Calculated properties

hybrid DFT (HSE06) run on BaSrAg2Sb2 [P-3m1] finished: unit-cell edge length a = 4.833 angstrom, c-axis lattice parameter = 8.971 angstrom, crystallographic density D_x = 6.261 g cm⁻³, mean nearest-neighbour distance = 3.045 angstrom, average distance d_avg from Sb to the 3 nearest atoms = 2.792 angstrom
DFT (r2SCAN) run on Zn2NI [P63/mmc], at 0.5 GPa finished: unit-cell edge length a = 3.473 angstrom, c-axis lattice parameter = 12.61 angstrom, crystallographic density D_x = 6.852 g cm⁻³, mean nearest-neighbour distance = 2.404 angstrom, ⟨d_NN⟩ (Zn site, 3-fold coordination) = 2.203 angstrom
HSE06+D3 run on tetragonal CHN (remark: doubtful: two programs disagree under rVV10) finished: unit-cell edge length a = 4.425 angstrom; vs experimental value: a = 4.63, c = 4.34 Å (phase I (tetragonal, high-temperature), diffraction)
DFT (r2SCAN) run on CsZnSb [R3m] finished: unit-cell edge length a = 4.557 angstrom, c-axis lattice parameter = 18.99 angstrom, crystallographic density D_x = 4.667 g cm⁻³, mean nearest-neighbour distance = 2.917 angstrom
DFT (r2SCAN) run on sphalerite ZnSe, at 2 GPa finished: unit-cell edge length a = 5.611 angstrom, crystallographic density D_x = 5.426 g cm⁻³, mean nearest-neighbour distance = 2.430 angstrom, minimum first-shell distance around Se = 2.430 angstrom, maximum first-shell Se–neighbour separation r_max = 2.430 angstrom, volumetric strain = -2.828 %; vs experimental value: ZnSe (F-43m) at ambient pressure: density 5.27 g/cm³ (Irtran 4); ZnSe (zincblende, F-43m) at ambient pressure: a = 5.664 Å (300 K)
DFT (r2SCAN) run on Al2NP [R3m], at 7.5 GPa finished: unit-cell edge length a = 3.387 angstrom, c-axis lattice parameter = 17.12 angstrom, crystallographic density D_x = 2.898 g cm⁻³, mean nearest-neighbour distance = 1.994 angstrom, minimum first-shell distance around N = 1.873 angstrom, maximum first-shell N–neighbour separation r_max = 2.020 angstrom
DFT (PBEsol) run on LiRuBi2O6 [R3] (remark: not the ground state) finished: unit-cell edge length a = 5.572 angstrom, c-axis lattice parameter = 13.77 angstrom, crystallographic density D_x = 8.367 g cm⁻³, mean nearest-neighbour distance = 2.037 angstrom
DFT (PBEsol) run on LaAuZn2Ga [I-4m2] finished: unit-cell edge length a = 4.317 angstrom, c-axis lattice parameter = 10.49 angstrom, crystallographic density D_x = 9.116 g cm⁻³, mean nearest-neighbour distance = 2.657 angstrom
DFT (r2SCAN) run on BeZnS2 [P3m1] finished: unit-cell edge length a = 3.619 angstrom, c-axis lattice parameter = 5.992 angstrom, crystallographic density D_x = 3.383 g cm⁻³, mean nearest-neighbour distance = 2.168 angstrom, minimum first-shell distance around S = 2.100 angstrom, maximum first-shell S–neighbour separation r_max = 2.315 angstrom
DFT (r2SCAN) run on δ′-Ti2N [I41/amd], +2% biaxial strain in the (001) plane finished: unit-cell edge length a = 4.211 angstrom, c-axis lattice parameter = 8.746 angstrom, crystallographic density D_x = 4.699 g cm⁻³, mean nearest-neighbour distance = 2.031 angstrom, minimum first-shell distance around N = 2.031 angstrom, maximum first-shell N–neighbour separation r_max = 2.111 angstrom; vs experimental value: unstrained Ti2N (I41/amd): a = 4.14, c = 8.805 Å (diffraction); unstrained Ti2N (P42/mnm): density 4.91 g/cm³ (X-ray density)
DFT (PBEsol) run on CsKIn2Pb2 [P4mm] finished: unit-cell edge length a = 4.926 angstrom, c-axis lattice parameter = 9.120 angstrom, crystallographic density D_x = 6.124 g cm⁻³, mean nearest-neighbour distance = 3.284 angstrom
hybrid DFT (HSE06) run on Ruddlesden–Popper Sr3Ti2O7 finished: unit-cell edge length a = 3.893 angstrom, c-axis lattice parameter = 20.28 angstrom, crystallographic density D_x = 5.084 g cm⁻³, mean nearest-neighbour distance = 2.104 angstrom; vs experimental value: a = 3.9, c = 20.4 Å (Ruddlesden-Popper)
DFT (r2SCAN) run on Na2MgHgF6 [R3], +0.5% uniaxial strain along [1-100] finished: unit-cell edge length a = 5.636 angstrom, c-axis lattice parameter = 14.50 angstrom, crystallographic density D_x = 4.822 g cm⁻³, mean nearest-neighbour distance = 2.073 angstrom, minimum first-shell distance around Na = 2.221 angstrom, maximum first-shell Na–neighbour separation r_max = 2.378 angstrom
DFT (r2SCAN) run on RbF2 [I4/mmm] finished: unit-cell edge length a = 3.894 angstrom, c-axis lattice parameter = 7.396 angstrom, crystallographic density D_x = 3.657 g cm⁻³, mean nearest-neighbour distance = 2.217 angstrom, minimum first-shell distance around Rb = 2.714 angstrom, maximum first-shell Rb–neighbour separation r_max = 2.924 angstrom
hybrid DFT (HSE06) run on Li2BaCaP2 [P-3m1] finished: unit-cell edge length a = 4.407 angstrom, c-axis lattice parameter = 7.827 angstrom, crystallographic density D_x = 3.195 g cm⁻³, mean nearest-neighbour distance = 2.754 angstrom
DFT (r2SCAN) run on HgGa2S2Se2 [C2], at 3 GPa finished: unit-cell edge length a = 7.793 angstrom, b lattice parameter = 10.35 angstrom, c-axis lattice parameter = 5.526 angstrom, crystallographic density D_x = 5.803 g cm⁻³, mean nearest-neighbour distance = 2.345 angstrom, maximum first-shell Ga–neighbour separation r_max = 2.393 angstrom
DFT (r2SCAN) run on rhombohedral perovskite LaAlO3, -4.5% biaxial strain in the (0001) plane finished: unit-cell edge length a = 5.127 angstrom, c-axis lattice parameter = 13.40 angstrom, crystallographic density D_x = 6.987 g cm⁻³, mean nearest-neighbour distance = 1.996 angstrom, minimum first-shell distance around O = 1.854 angstrom, maximum first-shell O–neighbour separation r_max = 1.854 angstrom; vs experimental value: unstrained LaAlO3 (perovskite, R-3c): density 6.532 g/cm³ (from unit-cell volume); unstrained LaAlO3 (pseudo-cubic perovskite, R-3c): a = 3.79 Å (single crystal, pseudo-cubic lattice parameter)
hybrid DFT (HSE06) run on Sc3AlN4 [I4/mmm] finished: unit-cell edge length a = 4.429 angstrom, c-axis lattice parameter = 8.724 angstrom, crystallographic density D_x = 4.229 g cm⁻³, mean nearest-neighbour distance = 2.149 angstrom, minimum first-shell distance around Sc = 2.181 angstrom, maximum first-shell Sc–neighbour separation r_max = 2.277 angstrom
r²SCAN+rVV10 run on TiSnTe4 [P3m1], -1.5% biaxial strain in the (0001) plane finished: unit-cell edge length a = 3.913 angstrom, c-axis lattice parameter = 13.66 angstrom, crystallographic density D_x = 6.205 g cm⁻³, mean nearest-neighbour distance = 2.848 angstrom, minimum first-shell distance around Te = 2.791 angstrom, maximum first-shell Te–neighbour separation r_max = 2.904 angstrom
DFT (r2SCAN) run on NiAuCu2 [R3m] finished: unit-cell edge length a = 2.687 angstrom, c-axis lattice parameter = 25.03 angstrom, crystallographic density D_x = 12.19 g cm⁻³, mean nearest-neighbour distance = 2.529 angstrom
r²SCAN+D3(BJ) run on CuAlTe2 [Pm], at 2 GPa finished: unit-cell edge length a = 4.039 angstrom, b lattice parameter = 4.036 angstrom, c-axis lattice parameter = 5.987 angstrom, crystallographic density D_x = 5.884 g cm⁻³, mean nearest-neighbour distance = 2.622 angstrom, minimum first-shell distance around Al = 2.624 angstrom; vs experimental value: CuAlTe2 (chalcopyrite, I-42d) at ambient pressure: density 5.5 g/cm³
DFT (r2SCAN) run on NaCl-type HfC finished: unit-cell edge length a = 4.634 angstrom, crystallographic density D_x = 12.71 g cm⁻³, mean nearest-neighbour distance = 2.317 angstrom; vs experimental value: a = 4.64 Å, density 12.3 g/cm³ (fcc)
DFT (r2SCAN) run on Cs2ScAlTe4 [C2], +1% biaxial strain in the (001) plane finished: unit-cell edge length a = 8.539 angstrom, b lattice parameter = 13.76 angstrom, c-axis lattice parameter = 6.613 angstrom, crystallographic density D_x = 3.950 g cm⁻³, mean nearest-neighbour distance = 3.001 angstrom, minimum first-shell distance around Te = 2.639 angstrom
DFT (r2SCAN) run on Li3BrICl [Cc], -0.75% biaxial strain in the (100) plane finished: unit-cell edge length a = 7.291 angstrom, b lattice parameter = 12.42 angstrom, c-axis lattice parameter = 7.171 angstrom, crystallographic density D_x = 2.853 g cm⁻³, mean nearest-neighbour distance = 2.464 angstrom, minimum first-shell distance around Li = 2.373 angstrom